DFT results

FeCoNi (I4mm) by DFT-LDA → magnetic moment 1.60 Bohr magnetons per atom [observed: Fe0.333Co0.333Ni0.333 (alloy, Fm-3m): saturation moment per atom 1.702 μB (5 K, SQUID magnetometry)]
monoclinic CoPdNi2 (C2/m), -1% uniaxial strain along [100] by DFT (PBEsol) → magnetic moment 0.85 Bohr magnetons per atom
tetragonal Ni3Fe (I4/mmm), +1.2% biaxial strain in the (001) plane by DFT (PBEsol) → magnetic moment 1.12 Bohr magnetons per atom [observed: unstrained Ni3Fe (Pm-3m): saturation moment per atom 1.183 μB (magnetic induction)]
trigonal NiP2O6 (P-31m) by WC (remark: not the ground state) → magnetic moment 0.22 Bohr magnetons per atom
Mn3SO6 (R3) by PBE+U → magnetic moment 0.50 Bohr magnetons per atom
cubic Ni2GeO4 (Fd-3m), +1.6% biaxial strain in the (001) plane by DFT (PBE) → magnetic moment 0.57 Bohr magnetons per atom
YCr3ZnO8 (P3m1) by r2SCAN meta-GGA → magnetic moment 0.54 Bohr magnetons per atom
orthorhombic RbCuFeF5 (Imma) by r2SCAN meta-GGA → magnetic moment 0.62 Bohr magnetons per atom
rhombohedral CdVN2 (R-3m) by DFT (PBE) → magnetic moment 0.25 Bohr magnetons per atom
trigonal VReS3Te (P3m1) by PBE+D3(BJ) → magnetic moment 0.11 Bohr magnetons per atom
tetragonal NaKMnF4 (I4mm) by PBE+U → magnetic moment 0.71 Bohr magnetons per atom
orthorhombic BaGdAuSi3 (Fddd) by PBE+U → magnetic moment 1.25 Bohr magnetons per atom
alpha-MnTe, -3% uniaxial strain along [0001] by PW91 → magnetic moment 0.00 Bohr magnetons per atom
EuCr4Tl8 (I4/mmm) by PBE+U → magnetic moment 0.00 Bohr magnetons per atom
trigonal Na14MnFeO9 (P3) by r2SCAN meta-GGA → magnetic moment 0.01 Bohr magnetons per atom
trigonal VSn2S6 (P-3m1) by DFT-LDA → magnetic moment 0.12 Bohr magnetons per atom
monoclinic MnFeNi2 (C2/m), +2% uniaxial strain along [100], other dimensions held by AM05 (remark: not the ground state) → magnetic moment 1.47 Bohr magnetons per atom
rock salt HoAs, +3% biaxial strain in the (110) plane, other dimensions held by revTPSS (remark: not the ground state) → magnetic moment 1.97 Bohr magnetons per atom
tetragonal Y2TiAlO6 (P4/mmm) by r2SCAN meta-GGA → magnetic moment 0.08 Bohr magnetons per atom
PrBi2O4I (P4/mmm) by PBE+U → magnetic moment 0.25 Bohr magnetons per atom
Co (I-43m) by r2SCAN meta-GGA → magnetic moment 1.82 Bohr magnetons per atom [observed: Co (phase not stated): saturation moment per atom 1.72 μB (saturation moment)]
tetragonal SrBeTiPb2 (P4/nmm) by DFT (PBEsol) (remark: doubtful) → magnetic moment 0.25 Bohr magnetons per atom
orthorhombic Hg4MnB2O6 (Pnnm) by r2SCAN meta-GGA → magnetic moment 0.38 Bohr magnetons per atom
cubic perovskite LaCoO3 by r2SCAN meta-GGA (remark: doubtful) → magnetic moment 0.32 Bohr magnetons per atom [observed: LaCoO3 (phase not stated): saturation moment per atom 0.14 μB (epitaxial film under tensile strain)]